Relaxed structures from a DFT study of interstitial Pd in LiNbO3 (R3c)

They can include metastable forms and reference structures, such as a clean host or a free molecule. Learned potentials proposed many of the starting structures, and made any amorphous part.

A periodic cell (Li38Nb38O114Pd, charge +2, atomic moments summing to 1.9 μB), relaxed in r2SCAN:
191
Lattice="7.7065 10.3818 4.6279 12.8441 -1.4831 -4.6279 -5.1376 11.8649 -4.6279" pbc="T T T"
O 8.378 8.952 -7.682
O 6.122 10.491 -7.686
O 8.584 11.706 -7.685
Li 10.277 8.895 -7.075
Li 5.12 8.877 -6.951
Li 7.719 13.356 -6.943
Nb 10.281 5.89 -6.258
Nb 7.638 10.4 -6.285
Nb 2.551 10.371 -6.245
Nb 10.277 14.838 -6.231
O 12.177 3.029 -5.381
O 9.283 4.559 -5.36
O 6.8 5.726 -5.381
O 11.944 5.763 -5.356
O 4.457 7.466 -5.353
O 9.56 7.465 -5.41
O 1.578 9.007 -5.366
O 6.728 9.021 -5.356
O 11.862 9.004 -5.429
O 4.247 10.197 -5.369
O 9.386 10.263 -5.431
O 1.889 11.915 -5.363
O 7.01 11.926 -5.365
O 12.154 11.913 -5.361
O 4.154 13.438 -5.357
O 9.269 13.487 -5.356
O 6.804 14.662 -5.364
O 11.949 14.65 -5.355
O 9.593 16.397 -5.378
O 11.846 17.919 -5.36
O -0.883 10.208 -5.337
Li 7.69 7.373 -4.652
Li 10.294 2.97 -4.637
Li 2.57 7.404 -4.623
Li 12.833 7.423 -4.64
Li -0.001 11.866 -4.631
Li 5.136 11.855 -4.603
Li 10.269 11.908 -4.63
Li 7.723 16.308 -4.624
Li 12.841 16.311 -4.622
Nb 10.236 8.956 -4.168
Nb 10.25 -0.004 -3.954
Nb 7.665 4.387 -3.961
Nb 12.898 4.44 -3.967
Nb 5.118 8.926 -3.95
Nb 0.011 8.89 -3.91
Nb 2.571 13.345 -3.923
Nb 12.848 13.341 -3.93
Nb -2.574 13.368 -3.911
Nb 7.703 13.352 -3.917
Nb 10.274 17.781 -3.912
Nb 15.399 17.781 -3.909
O 8.593 -0.185 -3.059
O 5.814 1.523 -3.051
O 13.852 3.089 -3.052
O 11.187 4.191 -3.112
O 6.009 4.255 -3.057
O 8.309 6.003 -3.121
O 11.28 7.661 -3.089
O -1.672 8.708 -3.057
O 0.702 10.437 -3.054
O 5.821 10.446 -3.059
O -1.572 11.996 -3.064
O 13.838 11.975 -3.055
O 11.161 13.14 -3.051
O 0.886 13.176 -3.052
O 3.252 14.891 -3.059
O 13.515 14.878 -3.051
O 0.999 16.438 -3.056
O 8.587 17.615 -3.058
O 10.953 1.52 -3.035
O 3.563 3.072 -3.049
O 8.691 3.083 -3.039
O 3.261 5.985 -3.044
O 13.502 6.001 -3.043
O 1.006 7.525 -3.04
O 6.136 7.56 -3.045
O 3.462 8.723 -3.044
O 8.68 8.715 -3.033
O 13.749 8.735 -3.039
O 10.907 10.389 -3.041
O 16.107 10.437 -3.046
O 3.561 11.988 -3.041
O 8.688 11.983 -3.048
O 6.022 13.175 -3.046
O 16.304 13.159 -3.042
O -1.881 14.906 -3.041
O 8.383 14.894 -3.049
O 6.11 16.431 -3.029
O 11.254 16.42 -3.045
O 16.394 16.418 -3.049
O 3.458 17.635 -3.044
O 13.717 17.606 -3.046
O 10.956 19.331 -3.049
Li 12.824 10.401 -2.35
Li 7.687 1.468 -2.305
Li 0.008 5.921 -2.336
Li 5.131 5.919 -2.321
Li 15.425 5.928 -2.309
Li 2.574 10.388 -2.311
Li 7.707 10.391 -2.34
Li -0.003 14.847 -2.314
Li 5.129 14.823 -2.311
Li 10.271 14.822 -2.308
Li 15.402 14.82 -2.328
Li 7.709 19.274 -2.304
Pd 10.276 5.946 -2.232
Li 10.268 8.941 -1.663
Nb 10.276 2.9 -1.624
Nb 0.011 2.962 -1.615
Nb 5.132 2.96 -1.602
Nb 2.588 7.426 -1.616
Nb 7.63 7.441 -1.642
Nb 12.907 7.45 -1.635
Nb 17.99 7.4 -1.608
Nb 15.406 11.833 -1.626
Nb 0.026 11.89 -1.638
Nb 5.154 11.868 -1.61
Nb 10.273 11.882 -1.619
Nb 2.562 16.311 -1.604
Nb 7.718 16.312 -1.593
Nb 12.831 16.301 -1.607
Nb 5.133 20.766 -1.531
O 9.337 10.425 -0.751
O 1.869 0.064 -0.708
O 4.139 1.603 -0.731
O 1.686 2.792 -0.738
O 6.819 2.771 -0.747
O 4.469 4.513 -0.732
O 9.569 4.484 -0.72
O 1.592 6.05 -0.733
O 6.743 6.053 -0.734
O 11.891 6.055 -0.717
O 4.264 7.236 -0.745
O 14.53 7.278 -0.728
O 9.405 7.362 -0.735
O 12.054 8.931 -0.745
O 1.89 8.951 -0.725
O 7.003 8.965 -0.742
O 17.302 8.956 -0.742
O 4.152 10.505 -0.733
O 14.402 10.478 -0.749
O 19.556 10.507 -0.737
O 1.68 11.688 -0.736
O 6.837 11.68 -0.745
O 11.945 11.671 -0.742
O 17.08 11.686 -0.726
O 4.457 13.401 -0.729
O 9.576 13.39 -0.728
O 14.713 13.383 -0.741
O 1.568 14.943 -0.737
O 11.835 14.931 -0.744
O 6.715 14.954 -0.728
O 4.238 16.13 -0.734
O 9.391 16.129 -0.729
O 1.878 17.85 -0.734
O 7.031 17.854 -0.73
O 4.146 19.385 -0.709
O 1.678 20.576 -0.735
Li 2.592 4.441 0
Li 7.689 4.43 0.007
Li 5.133 8.901 0.019
Li 15.427 8.905 0.02
Li 2.571 13.349 0.003
Li 12.816 13.333 0.001
Li 7.7 13.355 0.009
Li 5.142 17.786 0.005
Li 10.286 8.889 0.412
Nb 5.135 5.933 0.71
Nb 2.591 10.378 0.69
Nb 7.716 10.386 0.706
Nb 12.839 10.381 0.701
Nb 5.132 14.815 0.701
Nb 10.284 14.827 0.714
Nb 10.278 5.927 0.752
O 3.465 5.764 1.582
O 5.826 7.48 1.574
O 10.953 7.463 1.624
O 3.567 9.018 1.573
O 8.711 9.029 1.607
O 13.832 9.009 1.569
O 6.05 10.202 1.578
O 11.179 10.183 1.613
O 8.406 11.92 1.57
O 6.135 13.464 1.575
O 8.601 14.647 1.573
O 5.818 16.369 1.579
Li 7.706 7.427 2.327
Li 5.154 11.86 2.312
Li 10.286 11.86 2.319
Li 7.699 10.381 4.619

A periodic cell (Li38Nb38O114Pd, charge +4), relaxed in r2SCAN:
191
Lattice="7.7065 10.3818 4.6279 12.8441 -1.4831 -4.6279 -5.1376 11.8649 -4.6279" pbc="T T T"
O 8.366 8.955 -7.689
O 6.112 10.511 -7.693
O 8.587 11.698 -7.686
Li 10.262 8.879 -7.116
Li 5.109 8.861 -6.987
Li 7.752 13.344 -6.955
Nb 10.285 5.89 -6.269
Nb 2.531 10.374 -6.257
Nb 7.611 10.408 -6.313
Nb 10.281 14.84 -6.231
O 9.284 4.554 -5.383
O 11.952 5.765 -5.38
O 4.457 7.462 -5.361
O 9.556 7.468 -5.431
O 1.586 9.014 -5.365
O 6.726 9.022 -5.371
O 11.866 8.981 -5.382
O 4.254 10.197 -5.372
O 9.373 10.262 -5.422
O 1.908 11.922 -5.361
O 7.004 11.932 -5.376
O 12.153 11.904 -5.353
O 9.264 13.484 -5.365
O 6.811 14.664 -5.361
O 9.597 16.399 -5.376
O 11.835 17.931 -5.355
O 12.154 3.037 -5.34
O 6.82 5.744 -5.342
O -0.879 10.203 -5.348
O 4.163 13.48 -5.346
O 11.944 14.652 -5.342
Li 10.265 2.971 -4.696
Li 7.697 7.398 -4.709
Li 12.85 7.402 -4.699
Li 7.724 16.309 -4.659
Li 2.565 7.393 -4.632
Li 0.001 11.858 -4.626
Li 5.133 11.869 -4.594
Li 10.274 11.924 -4.64
Li 12.848 16.317 -4.619
Nb 10.192 8.977 -4.2
Nb 10.228 -0.02 -4.004
Nb 7.679 4.368 -3.973
Nb 12.915 4.466 -3.98
Nb 5.094 8.956 -3.997
Nb 0.005 8.888 -3.915
Nb 7.723 13.347 -3.92
Nb 12.849 13.346 -3.93
Nb -2.571 13.365 -3.908
Nb 2.556 13.352 -3.908
Nb 10.274 17.766 -3.9
Nb 15.403 17.774 -3.914
O 8.612 -0.162 -3.051
O 5.819 1.54 -3.054
O 10.978 1.575 -3.084
O 8.704 3.077 -3.059
O 11.131 4.381 -3.054
O 8.49 5.967 -3.064
O 13.509 6.013 -3.056
O 6.15 7.51 -3.1
O -1.677 8.708 -3.07
O 8.658 8.705 -3.051
O 13.703 8.737 -3.08
O 0.686 10.439 -3.055
O 8.705 11.971 -3.054
O 13.846 11.98 -3.055
O 16.306 13.149 -3.051
O 3.258 14.908 -3.075
O 0.994 16.437 -3.053
O 6.114 16.409 -3.051
O 16.398 16.413 -3.062
O 3.449 17.641 -3.061
O 8.569 17.607 -3.073
O 10.947 19.338 -3.058
O 3.58 3.08 -3.045
O 13.814 3.109 -3.032
O 6.048 4.279 -3.036
O 3.254 5.985 -3.041
O 1.013 7.532 -3.048
O 11.168 7.516 -3.032
O 3.476 8.719 -3.046
O 10.918 10.327 -3.025
O 5.828 10.418 -3.049
O 16.096 10.424 -3.048
O -1.581 11.994 -3.044
O 3.573 11.992 -3.05
O 11.165 13.118 -3.05
O 0.888 13.174 -3.036
O 6.035 13.152 -3.045
O -1.893 14.911 -3.038
O 8.394 14.88 -3.045
O 13.522 14.87 -3.032
O 11.257 16.42 -3.03
O 13.722 17.594 -3.048
Li 0.004 5.94 -2.355
Li 12.818 10.44 -2.367
Li 7.675 1.481 -2.294
Li 5.098 5.896 -2.326
Li 15.427 5.907 -2.3
Li 2.562 10.399 -2.34
Li 7.716 10.393 -2.336
Li -0.009 14.84 -2.312
Li 5.131 14.812 -2.31
Li 10.288 14.817 -2.302
Li 15.423 14.817 -2.346
Li 7.717 19.272 -2.306
Pd 10.276 5.953 -2.113
Nb 10.326 2.823 -1.686
Nb 7.532 7.442 -1.715
Nb 12.954 7.543 -1.701
Li 10.255 8.932 -1.681
Nb 0.007 2.983 -1.601
Nb 5.132 2.959 -1.596
Nb 2.594 7.431 -1.625
Nb 17.996 7.385 -1.616
Nb 15.399 11.83 -1.639
Nb 0.009 11.872 -1.625
Nb 5.166 11.878 -1.621
Nb 10.27 11.877 -1.616
Nb 2.558 16.304 -1.604
Nb 7.726 16.303 -1.594
Nb 12.852 16.296 -1.596
Nb 5.133 20.773 -1.53
O 9.446 7.265 -0.852
O 9.603 4.568 -0.839
O 11.8 6.043 -0.842
O 14.402 10.469 -0.758
O 1.875 0.067 -0.706
O 4.145 1.607 -0.717
O 1.68 2.797 -0.728
O 6.823 2.768 -0.744
O 4.468 4.517 -0.736
O 6.735 6.047 -0.739
O 1.586 6.061 -0.718
O 4.266 7.239 -0.749
O 14.491 7.26 -0.71
O 7.035 8.938 -0.73
O 12.045 8.929 -0.74
O 1.889 8.952 -0.735
O 17.303 8.967 -0.74
O 9.34 10.412 -0.749
O 4.147 10.498 -0.73
O 19.56 10.514 -0.743
O 1.674 11.686 -0.739
O 6.838 11.658 -0.745
O 11.953 11.662 -0.748
O 17.081 11.689 -0.742
O 4.462 13.389 -0.732
O 9.581 13.375 -0.713
O 14.724 13.383 -0.726
O 1.564 14.944 -0.737
O 6.712 14.947 -0.741
O 11.844 14.934 -0.734
O 4.237 16.124 -0.745
O 9.394 16.118 -0.728
O 7.038 17.848 -0.739
O 1.881 17.852 -0.744
O 4.148 19.389 -0.715
O 1.67 20.578 -0.734
Li 2.594 4.437 -0.001
Li 7.689 4.437 -0.025
Li 5.147 8.894 0.03
Li 15.42 8.893 0.027
Li 12.811 13.335 -0.001
Li 2.566 13.353 -0.01
Li 7.694 13.355 0.015
Li 5.144 17.784 -0.006
Li 10.32 8.928 0.406
Nb 2.632 10.379 0.648
Nb 5.131 5.922 0.706
Nb 7.729 10.393 0.72
Nb 12.841 10.401 0.7
Nb 5.136 14.82 0.697
Nb 10.284 14.825 0.719
Nb 10.281 5.924 0.798
O 3.458 5.754 1.578
O 5.808 7.483 1.579
O 10.97 7.469 1.604
O 3.543 9.022 1.586
O 8.731 9.015 1.592
O 13.847 9.024 1.572
O 6.052 10.191 1.575
O 11.19 10.192 1.619
O 8.406 11.919 1.584
O 6.144 13.472 1.574
O 8.605 14.653 1.591
O 5.824 16.371 1.565
Li 7.701 7.43 2.32
Li 5.169 11.863 2.281
Li 10.286 11.869 2.324
Li 7.706 10.384 4.6

A periodic cell (Li38Nb38O114Pd, charge +1, atomic moments summing to 1 μB), relaxed in r2SCAN:
191
Lattice="7.7065 10.3818 4.6279 12.8441 -1.4831 -4.6279 -5.1376 11.8649 -4.6279" pbc="T T T"
O 8.38 8.96 -7.682
O 6.121 10.494 -7.687
O 8.584 11.709 -7.687
Li 10.282 8.902 -7.084
Li 5.113 8.89 -6.946
Li 7.711 13.363 -6.94
Nb 10.281 5.892 -6.256
Nb 7.639 10.402 -6.289
Nb 2.554 10.378 -6.245
Nb 10.277 14.836 -6.232
O 11.865 9.009 -5.45
O 12.179 3.028 -5.394
O 9.275 4.563 -5.359
O 6.789 5.719 -5.419
O 11.947 5.766 -5.356
O 4.455 7.476 -5.352
O 9.555 7.47 -5.415
O 1.58 9.016 -5.358
O 6.724 9.027 -5.355
O 4.241 10.212 -5.378
O 9.388 10.271 -5.435
O 1.886 11.924 -5.368
O 7.011 11.931 -5.368
O 12.155 11.916 -5.365
O 4.149 13.457 -5.362
O 9.27 13.484 -5.356
O 11.952 14.646 -5.362
O 6.805 14.667 -5.36
O 9.599 16.379 -5.355
O 11.861 17.917 -5.358
O -0.882 10.217 -5.319
Li 10.292 2.972 -4.637
Li 2.571 7.412 -4.621
Li 7.668 7.366 -4.65
Li 12.844 7.437 -4.613
Li 0.001 11.879 -4.634
Li 5.132 11.864 -4.608
Li 10.271 11.913 -4.626
Li 7.763 16.259 -4.558
Li 12.831 16.31 -4.621
Nb 10.245 8.962 -4.178
Nb 7.65 4.397 -3.971
Nb 12.896 4.435 -3.969
Nb 10.247 0.007 -3.95
Nb 0.017 8.894 -3.905
Nb 5.122 8.922 -3.934
Nb 2.58 13.349 -3.929
Nb 12.855 13.341 -3.935
Nb -2.572 13.368 -3.916
Nb 7.696 13.352 -3.915
Nb 10.263 17.808 -3.926
Nb 15.394 17.788 -3.908
O 8.586 -0.177 -3.061
O 13.859 3.082 -3.056
O 5.978 4.227 -3.071
O 11.199 4.166 -3.125
O 8.153 6.014 -3.135
O 11.353 7.709 -3.112
O -1.669 8.711 -3.052
O 0.711 10.443 -3.054
O 5.82 10.464 -3.066
O -1.568 12 -3.068
O 13.836 11.968 -3.059
O 0.889 13.18 -3.058
O 11.164 13.151 -3.056
O 3.252 14.89 -3.052
O 13.511 14.883 -3.063
O 11.263 16.433 -3.06
O 10.959 19.345 -3.054
O 5.809 1.509 -3.043
O 10.949 1.519 -3.035
O 3.549 3.067 -3.043
O 8.689 3.1 -3.033
O 3.268 5.987 -3.041
O 13.509 5.991 -3.028
O 1.005 7.525 -3.038
O 6.111 7.6 -3.007
O 3.451 8.732 -3.045
O 8.7 8.71 -3.025
O 13.786 8.736 -3.003
O 10.909 10.402 -3.044
O 16.118 10.448 -3.049
O 3.561 11.994 -3.042
O 8.683 11.987 -3.042
O 6.021 13.182 -3.047
O 16.297 13.166 -3.044
O -1.875 14.904 -3.045
O 8.379 14.895 -3.04
O 0.998 16.438 -3.045
O 6.096 16.417 -2.968
O 16.394 16.424 -3.049
O 3.467 17.624 -3.035
O 8.63 17.605 -2.996
O 13.716 17.625 -3.045
Li 7.691 1.479 -2.309
Li 0.011 5.918 -2.335
Li 5.148 5.925 -2.317
Li 15.42 5.949 -2.302
Pd 10.336 6.011 -2.322
Li 2.58 10.393 -2.296
Li 7.702 10.376 -2.331
Li 12.83 10.363 -2.336
Li 0.002 14.849 -2.313
Li 5.125 14.814 -2.293
Li 10.273 14.837 -2.315
Li 15.388 14.828 -2.332
Li 7.702 19.268 -2.3
Li 10.287 8.969 -1.658
Nb 10.271 2.943 -1.619
Nb 0.011 2.953 -1.619
Nb 5.134 2.967 -1.607
Nb 2.591 7.431 -1.614
Nb 7.702 7.413 -1.621
Nb 12.827 7.354 -1.589
Nb 17.988 7.402 -1.608
Nb 15.401 11.832 -1.628
Nb 0.036 11.896 -1.643
Nb 5.153 11.858 -1.603
Nb 10.281 11.89 -1.62
Nb 2.573 16.323 -1.605
Nb 7.713 16.304 -1.571
Nb 12.809 16.311 -1.622
Nb 5.135 20.765 -1.521
O 14.697 13.379 -0.758
O 1.862 0.071 -0.706
O 4.133 1.607 -0.735
O 1.683 2.795 -0.736
O 6.817 2.783 -0.742
O 4.469 4.513 -0.726
O 9.595 4.518 -0.717
O 1.596 6.049 -0.739
O 6.756 6.056 -0.716
O 4.263 7.234 -0.737
O 14.537 7.252 -0.747
O 9.442 7.385 -0.698
O 12.054 8.922 -0.74
O 1.894 8.954 -0.718
O 7.027 8.96 -0.748
O 17.302 8.957 -0.745
O 9.349 10.435 -0.742
O 4.163 10.502 -0.74
O 14.402 10.479 -0.744
O 19.553 10.505 -0.738
O 1.685 11.685 -0.734
O 6.839 11.681 -0.742
O 11.949 11.674 -0.736
O 17.079 11.69 -0.727
O 4.461 13.406 -0.729
O 9.579 13.397 -0.729
O 1.575 14.947 -0.739
O 6.726 14.941 -0.699
O 11.831 14.938 -0.743
O 4.239 16.13 -0.721
O 9.394 16.131 -0.715
O 1.878 17.852 -0.724
O 7.034 17.852 -0.712
O 4.146 19.388 -0.692
O 1.68 20.578 -0.73
O 12.043 6.061 -0.438
Li 2.594 4.443 0.003
Li 7.705 4.441 0.023
Li 5.146 8.9 0.009
Li 15.411 8.89 -0.011
Li 2.577 13.345 -0.001
Li 7.708 13.343 0.017
Li 12.815 13.332 0.005
Li 5.143 17.787 0.012
Li 10.285 8.877 0.429
Nb 5.139 5.936 0.714
Nb 2.572 10.375 0.718
Nb 7.717 10.372 0.701
Nb 12.833 10.368 0.702
Nb 5.128 14.81 0.708
Nb 10.283 14.829 0.718
Nb 10.31 5.916 0.756
O 3.469 5.769 1.591
O 5.836 7.476 1.582
O 3.583 9.014 1.574
O 8.708 9.032 1.625
O 13.827 8.998 1.569
O 6.053 10.2 1.578
O 11.176 10.18 1.625
O 8.401 11.919 1.567
O 6.125 13.457 1.584
O 8.599 14.647 1.574
O 5.817 16.37 1.582
O 10.935 7.467 1.669
Li 7.715 7.419 2.328
Li 5.149 11.853 2.311
Li 10.282 11.853 2.324
Li 7.693 10.384 4.616

A periodic cell (Li38Nb38O114Pd, charge +3, atomic moments summing to 1 μB), relaxed in r2SCAN with forces of up to 0.13 eV/Å left:
191
Lattice="7.7065 10.3818 4.6279 12.8441 -1.4831 -4.6279 -5.1376 11.8649 -4.6279" pbc="T T T"
O 8.371 8.953 -7.683
O 6.114 10.496 -7.691
O 8.589 11.701 -7.68
Li 10.267 8.881 -7.093
Li 5.109 8.864 -6.96
Li 7.747 13.348 -6.951
Nb 10.29 5.891 -6.258
Nb 7.611 10.404 -6.302
Nb 2.552 10.372 -6.243
Nb 10.277 14.839 -6.23
O 12.178 3.032 -5.382
O 9.288 4.558 -5.369
O 11.953 5.761 -5.366
O 4.463 7.463 -5.353
O 9.56 7.466 -5.416
O 1.581 9.011 -5.365
O 6.73 9.02 -5.362
O 11.865 8.987 -5.381
O 4.253 10.191 -5.367
O 9.373 10.258 -5.418
O 1.903 11.922 -5.362
O 7.006 11.929 -5.369
O 9.266 13.485 -5.359
O 6.808 14.665 -5.359
O 9.59 16.397 -5.378
O 11.834 17.926 -5.357
O 6.817 5.74 -5.348
O -0.88 10.208 -5.339
O 12.153 11.904 -5.35
O 4.161 13.476 -5.347
O 11.947 14.65 -5.343
Li 10.299 2.978 -4.672
Li 7.699 7.386 -4.654
Li 12.847 7.398 -4.676
Li 7.713 16.319 -4.652
Li 2.571 7.402 -4.627
Li 0.004 11.861 -4.625
Li 5.131 11.857 -4.594
Li 10.269 11.921 -4.634
Li 12.845 16.314 -4.62
Nb 10.2 8.975 -4.182
Nb 10.231 -0.02 -3.988
Nb 7.684 4.384 -3.958
Nb 12.903 4.441 -3.969
Nb 5.12 8.926 -3.956
Nb 0.009 8.886 -3.911
Nb 7.715 13.348 -3.917
Nb 12.848 13.346 -3.928
Nb -2.569 13.366 -3.904
Nb 2.56 13.353 -3.914
Nb 10.275 17.769 -3.906
Nb 15.404 17.773 -3.909
O 8.602 -0.175 -3.055
O 5.814 1.534 -3.057
O 3.579 3.079 -3.05
O 8.696 3.071 -3.055
O 11.188 4.207 -3.119
O 8.446 5.987 -3.083
O 13.498 6.004 -3.052
O 6.167 7.536 -3.071
O -1.674 8.707 -3.06
O 13.707 8.731 -3.074
O 5.823 10.434 -3.051
O 8.699 11.974 -3.054
O 13.844 11.981 -3.05
O 11.163 13.123 -3.051
O 3.26 14.907 -3.074
O 0.997 16.438 -3.056
O 6.113 16.431 -3.066
O 16.397 16.415 -3.05
O 3.454 17.633 -3.057
O 8.57 17.613 -3.077
O 10.946 19.333 -3.054
O 10.966 1.527 -3.048
O 13.853 3.091 -3.047
O 6.042 4.277 -3.041
O 3.267 5.988 -3.047
O 1.012 7.526 -3.045
O 11.177 7.551 -3.044
O 3.476 8.719 -3.043
O 8.665 8.714 -3.033
O 10.918 10.345 -3.027
O 0.69 10.434 -3.046
O 16.092 10.426 -3.043
O -1.578 11.989 -3.044
O 3.566 11.994 -3.046
O 0.888 13.173 -3.037
O 6.029 13.166 -3.044
O 16.308 13.151 -3.044
O -1.879 14.904 -3.032
O 8.39 14.884 -3.047
O 13.522 14.873 -3.035
O 11.255 16.42 -3.033
O 13.719 17.597 -3.044
Li 12.823 10.428 -2.358
Li 7.678 1.474 -2.299
Li 0.01 5.923 -2.344
Li 5.13 5.92 -2.322
Li 15.42 5.912 -2.308
Li 2.569 10.389 -2.329
Li 7.705 10.399 -2.335
Li -0.004 14.844 -2.308
Li 5.133 14.827 -2.316
Li 10.282 14.818 -2.304
Li 15.419 14.817 -2.33
Li 7.719 19.275 -2.303
Pd 10.273 5.963 -2.157
Nb 10.317 2.849 -1.673
Nb 12.935 7.512 -1.689
Li 10.255 8.933 -1.665
Nb 0.016 2.966 -1.613
Nb 5.131 2.96 -1.6
Nb 2.591 7.419 -1.617
Nb 17.993 7.388 -1.614
Nb 7.603 7.459 -1.64
Nb 15.4 11.836 -1.63
Nb 0.013 11.876 -1.624
Nb 5.158 11.879 -1.618
Nb 10.272 11.879 -1.616
Nb 2.56 16.306 -1.606
Nb 7.722 16.312 -1.602
Nb 12.852 16.299 -1.596
Nb 5.136 20.771 -1.53
O 9.593 4.566 -0.846
O 11.807 6.056 -0.832
O 9.329 10.424 -0.751
O 14.401 10.473 -0.757
O 1.876 0.066 -0.703
O 4.147 1.605 -0.72
O 1.688 2.789 -0.733
O 6.822 2.771 -0.748
O 4.468 4.515 -0.734
O 1.598 6.045 -0.735
O 6.741 6.053 -0.739
O 4.268 7.238 -0.747
O 14.496 7.266 -0.719
O 9.375 7.391 -0.702
O 1.889 8.948 -0.732
O 12.048 8.93 -0.746
O 6.987 8.97 -0.736
O 17.296 8.958 -0.741
O 4.143 10.505 -0.728
O 19.559 10.509 -0.742
O 1.672 11.688 -0.734
O 6.834 11.68 -0.746
O 11.949 11.666 -0.748
O 17.083 11.687 -0.735
O 4.455 13.397 -0.731
O 9.582 13.384 -0.724
O 14.727 13.388 -0.727
O 1.565 14.942 -0.736
O 11.844 14.932 -0.741
O 6.708 14.957 -0.744
O 4.237 16.129 -0.741
O 9.39 16.126 -0.733
O 1.881 17.851 -0.74
O 7.033 17.853 -0.739
O 4.145 19.388 -0.712
O 1.67 20.576 -0.732
Li 2.593 4.436 0.001
Li 7.695 4.436 -0.023
Li 5.128 8.899 0.024
Li 15.417 8.897 0.029
Li 12.82 13.335 0
Li 2.566 13.352 0
Li 7.699 13.363 0.006
Li 5.143 17.785 0
Li 10.282 8.907 0.41
Nb 5.132 5.926 0.706
Nb 2.615 10.377 0.66
Nb 7.714 10.393 0.713
Nb 12.84 10.388 0.7
Nb 5.135 14.819 0.697
Nb 10.29 14.831 0.714
Nb 10.272 5.944 0.764
O 3.466 5.76 1.585
O 5.817 7.484 1.576
O 10.968 7.467 1.618
O 3.547 9.019 1.578
O 8.71 9.034 1.609
O 13.839 9.019 1.57
O 6.042 10.204 1.58
O 11.181 10.186 1.612
O 8.409 11.924 1.57
O 6.142 13.469 1.568
O 8.61 14.648 1.573
O 5.821 16.371 1.573
Li 7.703 7.428 2.325
Li 5.157 11.867 2.294
Li 10.29 11.866 2.32
Li 7.706 10.382 4.608
